SnSi4 (R3m) by GFN1-xTB (tight binding) (remark: without LO-TO splitting) -> highest Γ-point phonon frequency 466 cm⁻¹
omega-tantalum (P6/mmm, hexagonal) by DFT-PBE (remark: without LO-TO splitting) -> highest Γ-point phonon frequency 149 cm⁻¹
tin dioxide (SnO<sub>2</sub>) (P3<sub>2</sub>21, trigonal) by DFT (r2SCAN) (remark: without LO-TO splitting) -> highest Γ-point phonon frequency 795 cm⁻¹ [observed: SnO2 (rutile, P42/mnm): highest zone-centre phonon = 782 cm⁻¹ (single crystal, B2g, Raman active)]
Al3PAs2 (P3m1), at 3 GPa by DFT-PBEsol (remark: without LO-TO splitting) -> highest Γ-point phonon frequency 444 cm⁻¹
3C-gallium phosphide by DFT-PBE (remark: without LO-TO splitting) -> highest Γ-point phonon frequency 344 cm⁻¹ [observed: highest zone-centre phonon = 364.8 cm⁻¹ (far-infrared ellipsometry)]
rock-salt indium phosphide (Fm-3m, cubic) by PET-OMat-S (machine-learned potential) (remark: without LO-TO splitting) -> highest Γ-point phonon frequency 131 cm⁻¹ [observed: InP (zinc blende (B3), F-43m): highest zone-centre phonon = 306.9 cm⁻¹ (confocal micro-Raman)]
S (P3221) by PET-OMAD-S+D3(BJ) (machine-learned potential) (remark: without LO-TO splitting) -> highest Γ-point phonon frequency 491 cm⁻¹ [observed: S (orthorhombic (rhombic), Fddd): highest zone-centre phonon = 477 cm⁻¹ (100 K, Raman-active Ag internal mode, Raman scattering)]
Sn2GeSi (R3m), at 0.5 GPa by PET-OMAD-S (machine-learned potential) (remark: without LO-TO splitting) -> highest Γ-point phonon frequency 358 cm⁻¹
titanium monosilicide (TiSi) (Cmmm, orthorhombic) by DFT-PBEsol (remark: without LO-TO splitting) -> highest Γ-point phonon frequency 365 cm⁻¹
B2 MgLi (Pm-3m, cubic) by SevenNet-0 (machine-learned potential) (remark: without LO-TO splitting) -> highest Γ-point phonon frequency 284 cm⁻¹
Na₂PdI₆ (Fm3̄m) by DFT (r2SCAN) (remark: without LO-TO splitting) -> highest Γ-point phonon frequency 206 cm⁻¹
PbSn4S5 (I4/mmm) by PET-MAD-S 1.6 (machine-learned potential) (remark: without LO-TO splitting) -> highest Γ-point phonon frequency 223 cm⁻¹
MgAl<sub>2</sub>HfO<sub>6</sub> (I-42m, tetragonal) by MACE-MPA-0 (machine-learned potential) (remark: without LO-TO splitting) -> highest Γ-point phonon frequency 888 cm⁻¹
wurtzite gallium antimonide by DFT (r2SCAN) (remark: without LO-TO splitting) -> highest Γ-point phonon frequency 225 cm⁻¹ [observed: GaSb (zinc blende, F-43m): highest zone-centre phonon = 225.6 cm⁻¹ (Raman scattering)]
ordered Mg<sub>0.5</sub>Hg<sub>0.25</sub>Zn<sub>0.25</sub>O (P4/mmm, tetragonal) by MACE-MPA-0 (machine-learned potential) (remark: without LO-TO splitting) -> highest Γ-point phonon frequency 524 cm⁻¹
ScPb2NbO6 (Amm2), +2% biaxial strain in the (001) plane, other dimensions held by DFT-PBEsol (remark: without LO-TO splitting) -> highest Γ-point phonon frequency 692 cm⁻¹
L10 NiZn (P4/mmm), -1% uniaxial strain along [110] by optB88-vdW (remark: without LO-TO splitting) -> highest Γ-point phonon frequency 257 cm⁻¹
CdI2-type hafnium diselenide by r²SCAN+rVV10 (remark: without LO-TO splitting) -> highest Γ-point phonon frequency 221 cm⁻¹
Sn<sub>3</sub>Ge<sub>2</sub>Si (P3m1, trigonal) by GFN1-xTB (tight binding) (remark: without LO-TO splitting) -> highest Γ-point phonon frequency 352 cm⁻¹
YSc<sub>2</sub>InN<sub>4</sub> (I-4m2, tetragonal) by PET-OMat-S (machine-learned potential) (remark: without LO-TO splitting) -> highest Γ-point phonon frequency 495 cm⁻¹
4H diamond (carbon) (P6<sub>3</sub>/mmc, hexagonal) by GFN1-xTB (tight binding) (remark: without LO-TO splitting) -> highest Γ-point phonon frequency 1325 cm⁻¹ [observed: C (diamond, Fd-3m): highest zone-centre phonon = 1332 cm⁻¹ (single crystal, Raman)]
LuYAl₂O₆ (Imm2) by DFT (r2SCAN) (remark: without LO-TO splitting) -> highest Γ-point phonon frequency 776 cm⁻¹
alpha-quartz beryllium fluoride by DFT-PBE (remark: without LO-TO splitting) -> highest Γ-point phonon frequency 848 cm⁻¹
Hf2ZrSe6 (P-31m), at 3 GPa by r²SCAN+rVV10 (remark: without LO-TO splitting) -> highest Γ-point phonon frequency 242 cm⁻¹